PET-OMat-S (machine-learned potential) run on monoclinic SrAu₂Sn₂ (No. 11) finished: modulus of rigidity (Hill average) = 11.50 GPa, Young's modulus E in the Hill approximation = 32.39 GPa, Voigt-Reuss-Hill Poisson ratio ν_VRH = 0.408, polycrystalline longitudinal elastic wave velocity vl = 2.837 km/s, isotropic aggregate VS = 1.120 km/s, Debye temperature from elastic constants = 127.5 K
PET-MAD-S 1.6+D3(BJ) (machine-learned potential) run on Sc2Bi3SbTe9 (P1), neutral Sb-on-Bi antisite (site 3 of 3), 30-atom cell, from the pure elements finished: defect formation enthalpy ΔHf = 0.3 eV
PBEsol run on ZrTiCu, slab model of the (110) surface, ~9 Å thick finished: cell parameter a = 4.314 Å, cell parameter along the b axis = 10.79 Å, avg. NN distance rNN = 2.608 Å, vertical height h between the lowest and highest atoms = 6.537 Å
OFR2 run on tetragonal W₂IrPt (No. 123) (remark: doubtful: it includes the strain energy of another functional's geometry) finished: ΔHf = -0.2 eV atom⁻¹
PET-OMAD-S (machine-learned potential) run on orthorhombic Ba₃Sr₂Ca (No. 65) finished: K0 = 10 GPa
HSE12s run on CoPtNi2Al2 (P4mm), (110) surface, 8.0 Å film (remark: doubtful) finished: WF = 4.7 eV
LDA run on orthorhombic W₃CrB₄ (No. 44) finished: theoretical energy gap = 0.0 eV
PET-OMat-S (machine-learned potential) run on (101̄0)-oriented trigonal Pb₆STe₅ surface (No. 164), 3.9 Å thin film finished: E_surf = 0.3 J/m2
r²SCAN+SOC run on tetragonal ordered Ba₀.₅Sr₁.₅Zn (No. 99) (remark: doubtful: it includes the strain energy of another functional's geometry) finished: ΔHf = -0.1 eV atom⁻¹
PBEsol run on monoclinic RbFeS₂ (No. 15) finished: density of states within about 0.2 eV of the Fermi energy = 0.723 states/eV per atom, spin polarization near the Fermi level = -65.79 %, largest local spin magnetic moment μ_spin = 0.692 μ_B; vs measured: ordered moment 1.8 μB (powder, for Fe, neutron diffraction)
r2SCAN run on monoclinic Cu₂CdSiS₂Te₂ (No. 5), As incorporated on the Te sublattice, 1-in-8 replacement finished: cell parameter a = 12.28 Å, cell parameter along the b axis = 5.752 Å, c-axis length = 5.776 Å, average distance from the impurity site to the 4 nearest atoms = 2.424 Å, volumetric strain based on volume per atom = -1.515 %
PBEsol run on (110)-oriented tetragonal Hf₄MnRh₃ surface (No. 123), 9.1 Å thin film finished: density of states within about 0.2 eV of the Fermi energy = 0.694 states/eV per atom